DFT results

When TiVCN (P3m1) is calculated with DFT (PBEsol), the θD^el is 829.1 K.
When rutile GeO2 (ε_biax = -0.5% in the (001) plane) is calculated with PBE0, the theoretical band-gap energy is 4.39 eV. Experiment gives unstrained GeO2 (rutile, P42/mnm) a band gap of 4.68 eV (10 K, optical absorption).
When graphite (C) (P63/mmc) (ε_biax = +1.2% in the (0001) plane) is calculated with rev-vdW-DF2, the GH is 120.6 GPa, the VRH-averaged elastic modulus E is 282.6 GPa, the elastic stiffness c11 is 984.8 GPa, the elastic stiffness c12 is 140.4 GPa, the elastic stiffness c13 is -10.98 GPa and the elastic stiffness c33 is 41.80 GPa. When unstrained C (graphite, P63/mmc) is measured, the shear modulus is 9.7 GPa (polycrystal, 298 K, isotropic graphite, extrapolated to zero porosity), the Young's modulus is 1000 GPa (single crystal, whisker, tensile modulus along whisker axis), the C11 is 1060 GPa (single crystal, 293 K), the C12 is 180 GPa (single crystal, 293 K), the C13 is 15 GPa (single crystal, 293 K) and the C33 is 36.5 GPa (velocity of sound).
When GeC (R-3m) (+2.4% strain along [0001], no Poisson relaxation) is calculated with DFT (PBEsol) (remark: doubtful: the gap is so narrow that the bands may be inverted), the electron band mass is 0.29 m_e.
We ran DFT (PBEsol) on cubic Ag2O (Pn-3m) (at 6 GPa) (remark: without LO-TO splitting) and found that its highest optical phonon frequency at Γ is 623 1/cm. Experimentally, Ag2O (Pn-3m) at ambient pressure has a highest zone-centre phonon of 540 cm⁻¹ (powder, 300 K, far-infrared absorption).
When hexagonal close-packed Re is calculated with DFT (PBEsol), the density of states within about 0.2 eV of the Fermi energy is 0.846 states/eV per atom, the mean Fermi velocity ⟨vF⟩ is 5.542 10⁵ m/s, the GH is 184.4 GPa, the VRH-averaged elastic modulus E is 479.8 GPa, the elastic stiffness c11 is 656.5 GPa and the elastic stiffness c12 is 305.2 GPa. As measured, it has a shear modulus of 181 GPa (polycrystal, 298 K), a Young's modulus of 460 GPa (hcp, 293 K), a C11 of 612.5 GPa (single crystal, 300 K) and a C12 of 270 GPa (single crystal, 298 K).
We ran PBE+D3 on rock-salt BaS (Fm-3m) (-1% biaxial strain in the (001) plane) and found that its directionally averaged hole effective mass (harmonic mean) is 0.546 m_e, its energy difference ΔE with respect to the unstrained lattice is 2.386 meV/atom and its average in-plane stress (σxx + σyy)/2 (tensile > 0) is -1.208 GPa.
We ran DFT (LDA) on CaF2 (Fm-3m) (-1% biaxial strain in the (111) plane) and found that its electron band mass is 0.55 m_e.
We ran DFT (PBEsol) on layered LiCoO2 (R-3m) (-3% biaxial (10-10) strain at constant perpendicular cell length) (remark: doubtful) and found that its theoretical minimum direct band gap is 1.177 eV.
When CaTa2O6 (P-31m) is calculated with DFT (r2SCAN), the theoretical band-gap energy is 4.70 eV. As measured, CaTa2O6 (phase not stated) has a band gap of 4.0 eV.
When YPd2In (Fm-3m) is calculated with PET-OMAD-S (machine-learned potential) (remark: without LO-TO splitting), the highest optical phonon frequency at Γ is 173 1/cm.
We ran DFT (PBEsol) on TiRhAl2 (P3m1) and found that its elastic stiffness c13 is 100.7 GPa, its elastic stiffness c33 is 251.3 GPa, its elastic stiffness c44 is 64.39 GPa, its unscreened plasma energy averaged over polarisation directions is 3.709 eV, its Drude ħω_p (ab-plane component) is 3.938 eV and its Drude plasma energy ħω_p along the c axis is 3.203 eV.